WReS2Te2 (P-6m2) by PBEsol (remark: doubtful: it includes the strain energy of another functional's geometry) -> E_form -0.13 eV atom⁻¹
BaCo₂PAs (I4mm) by LDA -> E_form -0.81 eV atom⁻¹
MgTiO3 (Pm-3m) by WC -> E_form -2.59 eV atom⁻¹ [observed: MgTiO3 (R-3): formation enthalpy = -1570 kJ/mol (298 K, Kubaschewski's thermochemical tables)]
SbPbS2 (P63/mmc) by LDA -> E_form -0.16 eV atom⁻¹
Sn₂PtTe₃S₂Se (P3m1) by PBE+D3(BJ) -> E_form -0.28 eV atom⁻¹
CdTiH₃F₃ (Pmmm) by PBEsol -> E_form -1.41 eV atom⁻¹
CuS (P42/mmc) by SevenNet-0 (machine-learned potential) -> E_form -0.10 eV atom⁻¹ [observed: CuS (hexagonal, P63/mmc): formation enthalpy = -0.275 eV/atom]
gamma-TiCu (P4/nmm) by vdW-DF-cx -> E_form -0.14 eV atom⁻¹ [observed: formation enthalpy = -19.2 kJ/mol (powder, high-temperature calorimetry)]
RePt₉ (P6̄m2) by LDA -> E_form 0.01 eV atom⁻¹
LiHgP (F-43m) by LDA -> E_form -0.37 eV atom⁻¹
In2GaAs3 (I-4m2) by PBEsol -> E_form -0.22 eV atom⁻¹
Zn₃Se₂Te (P3̄m1) by PBE+D3(BJ) -> E_form -0.36 eV atom⁻¹
Ca₄CCl₄ (I4/mmm) by PBE (remark: doubtful: it includes the strain energy of another functional's geometry) -> E_form -1.53 eV atom⁻¹
BaCaCr₂O₆ (P4/mmm), ferromagnetically ordered by PBEsol -> E_form -2.42 eV atom⁻¹
HfFe₂ (Fd3̄m) by PBEsol -> E_form -0.38 eV atom⁻¹
NbGe₂Sb (P3m1) by rev-vdW-DF2 -> E_form 0.27 eV atom⁻¹